1. CdZn3S2Te2 (space group P-4m2), +1.6% biaxial strain in the (001) plane, other dimensions held: DFT-PBE E(ε) − E(0) 3.562 meV atom⁻¹, half-trace of the in-plane stress tensor (compression negative) 1.632 GPa
2. W$_2$MoCrN$_4$ (space group #156): DFT-PBE (remark: doubtful) calculated E$_{gap}$ 0.00 eV
3. LaTaO4 (space group P21/c): DFT-r2SCAN formation energy from the elements -3.46 eV per atom
4. PbZnTe2 (space group R-3m), at 4 GPa: DFT-PBEsol mean density of states in a window of roughly ±0.2 eV centred on E$_F$ 0.235 states/eV per atom, Fermi velocity averaged over the Fermi surface 6.915 10⁵ m/s
5. CaPbHfTiO$_6$ (space group #6), 6 GPa: LAK (remark: doubtful: the cells may differ in a second way, such as a distortion that only some of them made, so their differences needn't come from the stated change) directionally averaged hole effective mass (harmonic mean) 0.960 mₑ
6. Na$_2$TaNbO$_6$ (space group #123): DFT-PBEsol formation energy from the elements -2.65 eV per atom
7. Pb$_2$CdAs$_2$ (space group #36), +4.5% shear deformation between [100] and [001]: TPSS (remark: doubtful) directionally averaged hole effective mass (harmonic mean) 0.198 mₑ
8. Sb$_2$O$_3$ (space group #227): CHGNet 0.3.0+D3(BJ) (machine-learned potential) (remark: without LO-TO splitting) ω$_{max}$(Γ) 661 cm^-1 [measured: Sb2O3 (Pccn): highest zone-centre phonon = 683 cm⁻¹ (by Raman scattering)]
9. NaGa$_4$ (space group #139), uniaxially strained by -0.5% along [001]: AM05 mean density of states in a window of roughly ±0.2 eV centred on E$_F$ 0.206 states/eV per atom, E(ε) − E(0) 0.149 meV atom⁻¹, σ (uniaxial, tension positive) -0.578 GPa
10. MgBe$_2$P$_2$ (space group #164), uniaxially strained by -0.8% along [11$\bar{2}$0]: DFT-PBEsol calculated smallest direct gap 2.672 eV
11. C, sheet, uniaxially strained in-plane by -1%, normal to a shortest lattice vector: GFN1-xTB (tight binding) E(ε) − E(0) 2.863 meV atom⁻¹, in-plane uniaxial stress (+ tensile, − compressive) -3.522 N/m
12. GeSi$_3$ (space group #25), 3 GPa: DFT-PBE directionally averaged hole effective mass (harmonic mean) 0.196 mₑ
13. Ta$_2$O$_5$ (space group #139): PET-OMAD-S (machine-learned potential) cell volume per atom 18.8 Å3/atom [measured: Ta2O5 (Pmmm): volume = 12.73 Å³/atom (diffraction)]
14. Re2SSe3 (space group P3m1): PBE+D3(BJ) formation energy from the elements -0.17 eV per atom
15. Mg$_4$SnSiO$_8$ (space group #216), +1.5% (001) biaxial strain: PBE+D3(BJ) electron band mass 0.32 mₑ
16. WMo$_3$N$_4$ (space group #164), uniaxially strained by -2.25% along [0001]: DFT-PBEsol cell volume per atom 9.8 Å3/atom
17. W$_3$MoSe$_2$Te$_6$ (space group #6), -4.5% (001) biaxial strain, out-of-plane dimension fixed: rev-vdW-DF2 mean density of states in a window of roughly ±0.4 eV centred on E$_F$ 0.316 states/eV per atom, E(ε) − E(0) 67.23 meV atom⁻¹, half-trace of the in-plane stress tensor (compression negative) -10.60 GPa
18. Hf$_2$ZrSe$_3$Te$_3$ (space group #156), +1% (0001) biaxial strain, out-of-plane dimension fixed: LDA+SOC mean density of states in a window of roughly ±0.2 eV centred on E$_F$ 0.245 states/eV per atom
19. NaLiTaNbO$_6$ (space group #5): DFT-PBE shortest Ta–neighbor distance in the first coordination shell 1.963 Å, longest Ta–neighbour distance in the first coordination sphere 2.052 Å
20. MgGeN2 (space group P3m1), +0.5% biaxial strain in the (0001) plane: DFT (LDA) E(ε) − E(0) 0.592 meV atom⁻¹, half-trace of the in-plane stress tensor (compression negative) 1.615 GPa
21. ScBa$_2$BiO$_6$ (space group #123), P4/mmm atomic arrangement with 67% mixed pairs: DFT (LDA) (remark: doubtful: it includes the strain energy of another functional's geometry) formation energy from the elements -2.81 eV per atom
22. Zr$_3$TiO$_6$Te$_2$ (space group #6): DFT-r2SCAN first-shell ⟨d⟩ at the Te site 2.843 Å
23. Hf$_2$TiN$_3$ (space group #12), uniaxially strained by +2.4% along [001]: PET-OMAD-S (machine-learned potential) cell volume per atom 10.9 Å3/atom
24. ZrTiV$_4$Si$_{12}$ (space group #3), +1.5% shear deformation between [100] and [010]: vdW-DF-cx mean density of states in a window of roughly ±0.4 eV centred on E$_F$ 0.369 states/eV per atom, E(ε) − E(0) 1.092 meV atom⁻¹, shear stress σ$_s$ 1.737 GPa